Nb2 O13 Se4 [Pc]; DFT (r2SCAN); volume 14.5 Å^3/atom
Hg2 Sr3 [P4/mbm]; DFT (r2SCAN); volume 36.4 Å^3/atom
Au2 Ge1 Pd8 [C2/m]; DFT (r2SCAN); volume 15.4 Å^3/atom
Br1 F2 Nd1 [R$\bar{3}$m]; r²SCAN+rVV10; volume 19.0 Å^3/atom
In1 Zr3 [Pm$\bar{3}$m]; r²SCAN+rVV10; volume 22.1 Å^3/atom; vs experiment: volume 22.18 Å³/atom (diffraction)
Ca2LaBiO6 [Pc], no spin; r²SCAN+rVV10; volume 14.6 Å^3/atom
2H-CuScO$_2$; HSEsol; volume 12.4 Å^3/atom; vs experiment: volume 12.78 Å³/atom (200 K, diffraction)
As6 Re4 Se3 [R3m]; DFT (r2SCAN); volume 19.4 Å^3/atom
NaDyCu6O8 [Pm-3]; r²SCAN+U; volume 10.6 Å^3/atom
Al1 P1 S1 Zn1 [R3m]; DFT (r2SCAN); volume 20.0 Å^3/atom
Na2 O4 Sn1 Zn1 [Pc]; DFT (r2SCAN); volume 14.5 Å^3/atom
vacancy-ordered double perovskite Rb2HfCl6 [Fm-3m]; r²SCAN+rVV10; volume 28.0 Å^3/atom
Co2 Mg1 [Fd$\bar{3}$m]; DFT (r2SCAN); volume 13.2 Å^3/atom
Ca3 Ga4 Ni4 [I$\bar{4}$3m]; DFT (r2SCAN); volume 17.9 Å^3/atom
NaNbO3 [Pnma]; DFT (r2SCAN); volume 11.7 Å^3/atom; vs experiment: NaNbO3 (Pbcm): volume 11.89 Å³/atom (diffraction)
O7 Zn3 Zr2 [Cmc2$_1$]; hybrid DFT (HSE06); volume 11.5 Å^3/atom
Nb1 P1 [I4$_1$md]; DFT (r2SCAN); volume 16.0 Å^3/atom
Ba1 Cu1 Si1 Te3 [Pc]; DFT (r2SCAN); volume 32.2 Å^3/atom
CaPo [Fm-3m]; r²SCAN+rVV10; volume 34.4 Å^3/atom
Ca3 Pr3 Si4 [Amm2]; DFT (r2SCAN); volume 26.6 Å^3/atom
Al2 O5 V1 [Pnnm]; DFT (r2SCAN); volume 11.5 Å^3/atom
Mn2 Se4 Zn1 [Fd$\bar{3}$m]; DFT (r2SCAN); volume 21.6 Å^3/atom
O8 Sr6 Zr1 [Fm$\bar{3}$m]; hybrid DFT (HSE06); volume 17.3 Å^3/atom
Co3 Zn5 [P4/mmm]; DFT (r2SCAN); volume 12.5 Å^3/atom